Formula; Space group; Case; Functional; Remark; Result; experimental value
C; Fd-3m; -; PBEsol; -; "ν (Hill average) 0.077; estimated Vickers hardness (empirical correlation) 79.82 GPa; longitudinal sound velocity v_l (polycrystalline) 18.02 km s⁻¹; S-wave velocity of the polycrystalline material 12.20 km s⁻¹; Debye temperature derived from elastic moduli 2229 K"; Poisson's ratio = 0.07 (diamond, indenter), Knoop hardness = 7000 kgf/mm², or 68.65 GPa (diamond, 298 K), longitudinal speed of sound = 18.3 km/s (diamond), transverse speed of sound = 12300 m/s (diamond), Debye temperature = 2230 K (diamond)
In4PAsSb2; R3m; -1% equibiaxial strain in (0001); PBE+D3(BJ); doubtful; density of states within about 0.2 eV of the Fermi energy 0.051 states/eV per atom; -
CdSnN2; P3m1; P = 3 GPa; PW91; -; "density of states within about 0.2 eV of the Fermi energy 0.177 states/eV per atom; mean Fermi velocity ⟨v_F⟩ 1.807 10⁵ m/s"; -
α-BeCl2; Ibam; +3.6% biaxial strain in the (001) plane; PET-OMat-S+D3(BJ) (machine-learned potential); -; volume 23.4 Å^3/atom; unstrained BeCl2 (Ibam): volume = 22.58 Å³/atom (diffraction)
Hf2ZrTiS8; P2/m; -; PET-OMAD-S+D3(BJ) (machine-learned potential); -; volume 19.4 Å^3/atom; -
AgCuMnO3; Pnna; -; r2SCAN; -; magnetic moment per atom 0.50 Bohr magnetons per atom; -
In2Al3BN6; Cm; -; r2SCAN; -; effective mass of electrons 0.24 m₀; -
BaCaZr2O6; Amm2; -; MACE-MPA-0 (machine-learned potential); without LO-TO splitting; highest Γ-point phonon frequency 757 cm⁻¹; -
MgSnN2; Pna21; -; HSE06@PBE; -; computed bandgap 2.21 eV; MgSnN2 (alloy, Fm-3m): band gap = 2.3 eV
W5S6Se4; Cm; -2.4% equibiaxial strain in (001); PET-OMat-S+D3(BJ) (machine-learned potential); -; "elastic strain energy 9.353 meV/atom; mean in-plane normal stress in the tension-positive convention -3.619 GPa"; -
TlSrWNbO6; F-43m; -; TPSS; -; density of states within about 0.2 eV of the Fermi energy 0.247 states/eV per atom; -
BaTiTe3; P63/mmc; -1% equibiaxial strain in (0001); PBE; -; "density of states within about 0.2 eV of the Fermi energy 0.465 states/eV per atom; elastic strain energy 1.445 meV/atom; mean in-plane normal stress in the tension-positive convention -0.701 GPa"; -
Pb8S3Se5; Pmmm; -; r2SCAN; -; energy relative to the ordered Pm structure 2.496 meV/atom; -
Sn2SeTe; R-3m; P = 3 GPa; PBE; -; volume 28.3 Å^3/atom; -
Ga3AlP4; Cm; -; r2SCAN; -; hole effective mass m_h* harmonically averaged over directions 0.258 m₀; -
Si3N4; P63/m; at 15 GPa, started as P63; GFN1-xTB (tight binding); -; H − H(P63/m) 0.000 meV/atom; -
InF3; Pm-3m; -; HSE06@PBE; -; computed minimum direct band gap 6.809 eV; InF3 (R-3c): band gap = 8.2 eV
Sc2GaAlO6; Cm; -0.5% uniaxial strain along [100]; PBEsol; doubtful; hole effective mass m_h* harmonically averaged over directions 3.663 m₀; -
rutile-type ZrO2; -; -1.5% equibiaxial strain in (001); PBEsol; -; "unit-cell parameter a 4.781 Å; c 3.277 Å; theoretical density 5.464 g/cc; average nearest-neighbor distance ⟨d_NN⟩ 2.071 Å; minimum first-shell coordination distance d_min of Zr 2.071 Å; maximum first-shell Zr–neighbour separation r_max 2.097 Å"; unstrained ZrO2 (phase not stated): density = 6.1 g/cm³ (structural zirconia ceramic)
TaRuRhCo; Pmmm; P = 2.5 GPa; PBE; -; "maximum first-shell Ta–neighbour separation r_max 2.706 Å; (V − V_0)/V_0 -0.933 %"; -
Ba2TiTaO6; P4/mmm; on the lattice of Pb2TiTaO6; SCAN; -; density of states within about 0.2 eV of the Fermi energy 0.208 states/eV per atom; -
1T-HfS2; P-3m1; -; r²SCAN+rVV10; -; volume 22.3 Å^3/atom; -
Zn2SeTe; R3m; -; r2SCAN; -; "elastic stiffness c13 31.95 GPa; elastic stiffness c33 106.5 GPa; elastic stiffness c44 23.65 GPa; ν (Hill average) 0.292; longitudinal sound velocity v_l (polycrystalline) 4.107 km s⁻¹; S-wave velocity of the polycrystalline material 2.227 km s⁻¹"; -
SrPbTi2O6; I4mm; -; r²SCANh; -; computed minimum direct band gap 3.327 eV; -